{"compound": "SnZn₄S₃Se₂", "space_group": "Imm2", "method": "RS-DDH", "calculated band gap [eV]": 1.56}
{"compound": "MgSc₂Fe", "space_group": "P4/mmm", "system": "biaxial ε∥ = +2%, (001) plane", "method": "revTPSS", "volume per atom [Å3/atom]": 19.3}
{"compound": "InAs", "space_group": "P-6m2", "experiment": "InAs (F-43m): volume = 27.79 Å³/atom (diffraction)", "method": "r²SCAN", "volume per atom [Å3/atom]": 22.6}
{"compound": "Na₂AuCoO₄", "space_group": "Pm", "system": "at 8 GPa", "method": "GGA-PBEsol", "largest on-site spin moment [μ_B]": 1.453}